With r2SCAN meta-GGA, we obtain for Ti₂BaSrN₄ [P4mm, no. 99] (remark: doubtful) an electron band mass of 0.31 m_0. With r²SCAN+rVV10, we obtain for tin sesquioxide [R3̄, no. 148] (+2.4% (0001) biaxial strain) a perpendicular strain ε⊥ along the (0001) normal of -2.634 %. With DFT (PBEsol), we obtain for SnIn₂Au [I4̄m2, no. 119] a DOS near EF (about ±0.2 eV) of 0.420 states/eV per atom, an average vF of 11.97 10⁵ m/s, a directionally averaged bare plasma frequency of 8.912 eV, an unscreened plasma energy in the basal plane of 8.973 eV, a c-axis Drude plasma frequency of 8.790 eV and a mean ρ0 × λ over crystal directions of 8.310 10⁻¹⁶ Ω m². With DFT (PBEsol), we obtain for lithium aluminum oxide [I4̄2d, no. 122] a mean atomic volume of 10.1 Å³/atom. When LiAlO2 (P41212) is measured, the volume is 10.52 Å³/atom (diffraction).